Calculated properties

- orthorhombic Ba2CuGe3 (Fmmm), neutral vacant Ba site (Va_Ba) (next to 2 Cu and 10 Ge), supercell size: 24 atoms: HSE06 near-Fermi-level density of states (DOS, window half-width ≈ 0.4 eV) 0.331 states/eV per atom
- rhombohedral barium titanate (R3m), Ca dopant on a Ba site (Ca_Ba), 1 of 9 replaced: HISS+SOC calculated widest band gap in the vicinity of the Fermi level 4.691 eV, calculated energy of the lowest unoccupied state relative to the highest occupied state 4.691 eV [experiment: undoped BaTiO3 (perovskite, P4mm): band gap 3.3 eV (approximate)]
- YCo2P2 (P4/nmm), (100) surface, 3.9 Å film: SevenNet-0 (machine-learned potential) specific surface energy 1.24 J m⁻²
- tetragonal Sc5Bi4Te (I4/m), (110) face, 13.2 Å thick: N12 near-Fermi-level density of states (DOS, window half-width ≈ 0.2 eV) 0.326 states/eV per atom
- rhombohedral V6Nb (R-3): PET-OMat-S (machine-learned potential) V/N 14.2 Å3/atom
- monoclinic Hg7Se3Te4 (Cm), neutral vacant Hg site (Va_Hg) (site 4 of 7), supercell size: 42 atoms: HSE06 calculated energy of the lowest unoccupied state relative to the highest occupied state 0.000 eV
- Ni2SeS3, atomically thin sheet: HISS calculated widest band gap in the vicinity of the Fermi level 0.989 eV, calculated energy of the lowest unoccupied state relative to the highest occupied state 0.989 eV
- monoclinic Na4MgGe2Se6 (C2): r2SCAN a-axis length 7.725 Å, cell length b 11.97 Å, lattice parameter c 7.094 Å [experiment: a = 7.722, b = 11.994, c = 7.096 Å (on the paper's own axes)]